First-principles data

HSE12s predicts that ZrFeNiSi2 (I-4m2) has an electronic density of states near the Fermi level (within about 0.4 eV) of 0.298 states/eV per atom.
HSE06 gives a P-for-Te substitution in Cd2HgSeTe2 (C2) (1-in-8 replacement) (remark: doubtful: it includes the strain energy of another functional's geometry) an energy of substitution of 1.78 eV.
HSE06 predicts that RbZnInAs2 (100) (C2/m) (13.5 Å thick) has a theoretical band-gap energy of 0.92 eV.
EAM (force field) gives Ni3Fe (R-3m) an atomic volume of 11.1 Å3/atom. Experimentally, Ni3Fe (Pm-3m) has a volume of 11.14 Å³/atom (diffraction).
r2SCAN gives the (010) surface of Rb2ZrCl4Br2 (C2/m) (10.9 Å film) a theoretical band-gap energy of 3.62 eV. Experimentally, bulk Rb2ZrCl4Br2 (alloy, Fm-3m) has an optical gap of 3.78 eV (optical band gap).
GW (G₀W₀@r²SCAN) predicts that ordered WSe1.5Te0.5 (P-6m2) has a theoretical max. energy gap near EF of 1.260 eV and a theoretical energy gap between occupied and unoccupied states of 1.260 eV.
PBEsol predicts that Ag substituting for Rh in Fe5RhPt2 (I4/mmm) (1 in 4) has a unit-cell parameter a of 5.282 Å, a lattice constant c of 7.359 Å, an average of the 12 shortest interatomic distances from the doping site of 2.663 Å and a relative change in volume per atom of 1.007 %.
PET-MAD-S 1.6 (machine-learned potential) predicts that Sc4Au3In (11-20) (R-3m) (9.6 Å thick) has a surface energy γ of 1.20 J/m2.
LDA predicts that α-elemental tin (311) (H-passivated thin film, t = 5.9 Å) has an ionization potential (IP) of 5.03 eV.
PET-OMat-S (machine-learned potential) predicts that FePt3Ni3 (R3m) has a B0 of 208 GPa.
sX-LDA predicts that a Fe-for-Ga substitution (site 2 of 3) in Ga3AlBAs5 (Cm) (1-in-15 replacement) has a total magnetic moment per cell of 3 μB and a highest spin moment of any atom of 3.773 μB.
PBEsol predicts that CdGa4Sb4S (11-20) (R3m) (6.4 Å thick) has a surface energy γ of 0.53 J/m2.
TM predicts that Mg2Zr2Zn (001) (I4/mmm) (10.3 Å thick) has a WF of 2.97 eV.
mBEEF gives MgY2 (110) (P4/mmm) (10.3 Å thick) an electronic density of states near the Fermi level (within about 0.2 eV) of 1.261 states/eV per atom.
r2SCAN predicts that TiVGe (001) (Pnma) (16.0 Å thick) has an electronic density of states near the Fermi level (within about 0.2 eV) of 0.729 states/eV per atom.
PBEsol predicts that a Ta-for-Nb substitution in BFN (Fm-3m) (1-in-4 replacement) (remark: not the ground state) has a theoretical energy gap between occupied and unoccupied states of 0.000 eV.
HSE06 predicts that a P-for-Te substitution (site 3 of 6) in MgCd2Zn3Te6 (Pm) (1-in-12 replacement) has a theoretical max. energy gap near EF of 1.939 eV and a theoretical energy gap between occupied and unoccupied states of 0.000 eV.
optB86b-vdW+U+SOC predicts that a two-dimensional crystal of UO2Cl has an EA of 5.66 eV.
PBEsol+DMFT gives Zr2TiPd4Sb4 (I-42m) a maximum dynamically screened moment of a d shell in the paramagnetic state of 0.014 μB and a largest instantaneous d-electron local moment of 1.609 μB.
HSE06 predicts that a neutral Ir-on-Nb antisite defect in NbIr2Rh (P4/mmm) (32 atoms/cell) has an electronic density of states near the Fermi level (within about 0.4 eV) of 0.483 states/eV per atom.
HSE06 predicts that the (001) surface of NpS2 (P4/nmm) (7.5 Å film) (remark: doubtful: it includes the strain energy of another functional's geometry) has a surface energy γ of 0.27 J/m2.
TASK predicts that a (110)-oriented film of MgLaNiAl (ca. 8 Å thick, in the ordered crystal's own setting, outermost Al sites occupied by Tl) has a WF of 3.79 eV.
r2SCAN gives a neutral V vacancy (3-fold site) in Ta2NbV3N6 (P-6) (36-atom cell) an electronic density of states near the Fermi level (within about 0.4 eV) of 0.272 states/eV per atom.
PBEsol gives Ti6CoCu5 (C2/m) a unit-cell parameter a of 8.553 Å, a lattice parameter b of 6.121 Å, a lattice constant c of 6.654 Å, a mass density of 6.690 g/cm3, an average distance from each atom to its closest neighbor of 2.552 Å and a conventional unit-cell parameter β of 108.9 deg.
r²SCAN+SOC predicts that La4Zn2In (10-11) (R-3m) (8.9 Å thick) has a theoretical band-gap energy of 0.00 eV.
PBEsol0 gives a neutral Ga vacancy defect (site 3 of 3) in Ga2Al2PAs3 (Cm) (32 atoms/cell) (remark: doubtful: the moment doesn't fit the electron count, so bands are partly filled on this k-mesh) a theoretical max. energy gap near EF of 1.145 eV, a theoretical energy gap between occupied and unoccupied states of 0.000 eV, a total magnetic moment per cell of 2 μB and a highest spin moment of any atom of 0.407 μB.
LDA predicts that an O-for-F substitution (next to 1 As) in CuAsF5 (C2/c) (1-in-20 replacement) (remark: not the ground state) has a theoretical max. energy gap near EF of 3.549 eV and a theoretical energy gap between occupied and unoccupied states of 0.000 eV.
PET-OMat-S+D3(BJ) (machine-learned potential) predicts that Hg3S2Se (P3m1) (remark: without LO-TO splitting) has a highest-frequency Γ mode without LO–TO splitting of 267 cm^-1.
r2SCAN predicts that La2CuZn4Al3 (P-4m2) has a unit-cell parameter a of 4.344 Å and a lattice constant c of 10.37 Å.
rev-vdW-DF2 predicts that SnSiAs2S2 (P1) (remark: doubtful: the cell and its end members may not have kept one structure) has an enthalpy of mixing ΔH_mix from the P-1 end members SiAsS and SnAsS of 3.552 meV per atom.
WC predicts that the (001) surface of cubic CaZrF6 (Fm-3m) (12.8 Å film) has an ionization potential (IP) of 9.41 eV.
r2SCAN gives Sr9LaPd4In2 (P1) (close pair) an electronic density of states near the Fermi level (within about 0.4 eV) of 0.590 states/eV per atom.